Computed values

Mg6Cd6Sn12BiP23 (P1); HSEsol; calculated band gap: 1.49 eV
PaO(BO3) (C2/m); r²SCAN+rVV10; calculated band gap: 2.81 eV
TlLa11Nb4O28 (P1); HSE06; calculated band gap: 4.39 eV
Rh2(TeO3)3 (P63/m); HSE06; calculated band gap: 3.34 eV
manganese orthovanadate (P4332); r²SCAN+U; calculated band gap: 2.21 eV
NbV7S14 (P-3); HSE06; calculated band gap: 0.00 eV
YMo5ReSe8 (P1); r2SCAN; calculated band gap: 1.13 eV
Se2S (C2); r2SCAN; calculated band gap: 1.71 eV
Li2ScHfN3 (P21/c); HSE06; calculated band gap: 2.39 eV
CuAu-type InGaAs2; r²SCANh; calculated band gap: 0.78 eV [observed: Ga0.5In0.5As (alloy, F-43m): band gap 0.72 eV (polycrystal, 300 K, direct, n = 5e16 to 2.5e18 cm-3, photoconductivity)]
LaReO4(CO3) (Pca21); r²SCAN+rVV10; calculated band gap: 3.68 eV
Ca2CdF6 (P-62m); r²SCAN+rVV10; calculated band gap: 6.13 eV
Rh5AgSn2 (I41/amd); r2SCAN; calculated band gap: 0.00 eV
Ta3Au4N2 (P63/mmc); r2SCAN; calculated band gap: 0.00 eV
matlockite-type strontium fluoroiodide; r²SCAN+rVV10; calculated band gap: 4.96 eV
AlGeS (R-3m); DD-r²SCANH with spin-orbit coupling; calculated band gap: 1.13 eV
Hf4AlBi2N2 (P63/mmc); r²SCAN+rVV10; calculated band gap: 0.00 eV
Ta2MoO8 (Cmcm); HSE06; calculated band gap: 2.50 eV
Sb2P3N7 (P-421m); r²SCAN+rVV10; calculated band gap: 1.77 eV
GeSi11C12 (P3m1); HSE06+D3; calculated band gap: 3.08 eV
W18TcS35 (P3m1); HSE06; calculated band gap: 1.50 eV
HgZn2(SeH)Se2Cl (P21/m); HSE06+D3; calculated band gap: 2.00 eV
MgBeSi2N4 (Pc); HSE06; calculated band gap: 6.33 eV
La2TeO6 (P21); HSE06; calculated band gap: 5.02 eV [observed: La2TeO6 (P212121): band gap 4.3 eV (powder, diffuse reflectance)]
Cd(NH3)4C2O4 (P-1); HSE06; calculated band gap: 4.84 eV
neodymium pyrogermanate (Fd-3m); HSE06 (remark: 4f levels left out); calculated band gap: 4.41 eV
Mo3B2S9 (P-62m); HSE06; calculated band gap: 1.73 eV
Ba2U2O7 (Fd-3m); HSE06; calculated band gap: 2.26 eV
Mo15Sn2Bi2 (P4/mmm); r²SCAN+rVV10; calculated band gap: 0.00 eV
KAg2VS4 (I-42m); HSE06; calculated band gap: 0.63 eV
CaMg7Si8As16 (P1); r2SCAN; calculated band gap: 1.82 eV
Zr2N (P42/mnm); r2SCAN; calculated band gap: 0.00 eV